| Formula | Symmetry | System | Functional | Remark | Result | observed |
|---|---|---|---|---|---|---|
| wurtzite boron phosphide (10$\bar{1}$0) | P6$_3$mc | 11.0 Å film | SCAN | - | theoretical energy band gap 0.76 eV | bulk BP (F-43m): band gap = 2.0 eV (300 K) |
| sodium iron arsenide | P4/nmm | - | r2SCAN meta-GGA | doubtful: it includes the strain energy of another functional's geometry | formation enthalpy -0.20 eV/atom | - |
| MgZnO2 | P3m1 | (11-20) surface, 6.6 Å film | HSE06@PBE | - | IP 7.28 eV | - |
| rubidium | Im$\bar{3}$m | substitutional strontium atom (Sr$_{\mathrm{Rb}}$), 1 in 32 | DFT (PBEsol) | - | D(E) averaged from about 0.4 eV below to about 0.4 eV above E$_F$ 0.911 states/eV per atom | - |
| ScInAl$_2$O$_6$ | P$\bar{3}$m1 | - | DFT (PBEsol) | - | bulk modulus K 202 GPa | - |
| CsKHCl | P4mm | selenium dopant on a chlorine site (Se$_{\mathrm{Cl}}$), 1 in 8 | HSE06 hybrid DFT | - | theoretical largest E$_g$ near the Fermi energy 3.972 eV; net magnetic moment of the simulation cell (spin only) 1 μB; max. atomic spin moment m$_s$ 0.463 μB | - |
| TiAlO3 | R3c | - | SevenNet-0 (machine-learned potential) | - | polycrystalline shear modulus in the Voigt-Reuss-Hill approximation 75.79 GPa; polycrystalline Young's modulus (Hill) 201.2 GPa; highest zone-center phonon frequency of the computed cell 613.7 cm-1; formation energy referenced to the R$\bar{3}$c phases of Al$_2$O$_3$ and Ti$_2$O$_3$ 118.2 meV per atom | - |
| CdSnP2 | R3m | Sb substituting for Cd, 1 in 7 | PET-MAD-S 1.6 (machine-learned potential) | - | substitutional energy 1.35 eV | - |
| Nb2AlC MAX phase | P63/mmc | - | DFT (PBE) | - | D(E) averaged from about 0.4 eV below to about 0.4 eV above E$_F$ 0.369 states/eV per atom | - |
| GeSiO$_4$ (0 1 0) | Pc | 15.3 Å film | PBE+D3 | - | electron affinity 5.11 eV | - |
| FeCr2O4 | Fd-3m | - | r2SCAN meta-GGA | doubtful | D(E) averaged from about 0.4 eV below to about 0.4 eV above E$_F$ 0.389 states/eV per atom; electron spin polarization in an energy window around E$_F$ 99.71 % | - |
| HfTiTe$_4$ | - | neutral vacancy on the tellurium sublattice (V$_{\mathrm{Te}}$) (next to 2 Hf and 1 Ti) in a sheet, 36-atom cell | rev-vdW-DF2 | - | theoretical HOMO-LUMO energy gap ΔE$_{HL}$ 0.000 eV | - |